Simulation summary

Crystal  Space group  Method  Remark  Volume [Å³ per atom]  observed
Al2GaV5  I4/mmm  PET-OMat-S (machine-learned potential)  -  14  -
NiKCs2F6  Fm-3m  PBEsol  doubtful  17  -
NiPtHf2Si2  R3m  HSE06  -  17  -
VInSe2  P-6m2  PBEsol  -  21  -
AgKCsSb  Ama2  r2SCAN  -  39  -
Ga2Pt3Ca  P6/mmm  r2SCAN  -  18  -
Zn5SSe4  I-4  r2SCAN  -  22  -
W2Mo3S10  Cm  r2SCAN+rVV10  -  18  -
NiTiSb  F-43m  r2SCAN  -  17  volume = 16.92 Å³/atom (diffraction)
In2SrBaI6  R3  PBEsol  -  47  -
1T-palladium diselenide  -  rVV10  -  21  PdSe2 (Pbca): volume = 21.20 Å³/atom (diffraction)
Sn2Cd3MgO8  Pm  r2SCAN+D3(BJ)-ATM  -  12  -
BaKSb  P6_3/mmc  AM05  -  38  -
Hg2Zn2STe3  Cm  Stillinger-Weber (force field)  -  29  -
Al2PAs  I-42d  r2SCAN  -  22  -
RbWBr6  R-3m  r2SCAN  -  33  -
Bi3Na4Rb8As  Imm2  PBEsol  -  41  -
In2Pd  I4/mcm  LDA  -  19  -
La3CrO  Pm-3m  MACE-MPA-0 (machine-learned potential)  -  27  -
Si2CSn  P2/m  r2SCAN  -  19  -
Li2FrP  Pmmn  PBEsol  -  25  -
NbTaAs4  P2/m  r2SCAN  -  18  -
SnRuVTi  F-43m  r2SCAN+D3(BJ)  -  16  -
Mo2PrSi2C  P4/mmm  PBEsol  -  16  volume = 16.01 Å³/atom (295 K, diffraction)
La3Pt3Ge  P-1  MACE-MPA-0 (machine-learned potential)  -  24  -
SrBa2Na3AsSb2  Amm2  r2SCAN  -  33  -
zircon-type scandium orthovanadate  I4_1/amd  r2SCAN  -  12  volume = 11.72 Å³/atom (diffraction)
RbNiBr3  P63/mmc  PBEsol  not the ground state  28  volume = 28.40 Å³/atom (diffraction)
diyttrium triselenide (Y2Se3)  R-3c  HSE06  -  29  -
AuAg6  Fmmm  PBEsol  -  17  -
Bi2PbSe4  C2/m  rev-vdW-DF2  -  29  -
Ga3Tl6ZrHf2  Fmmm  PBEsol  -  21  -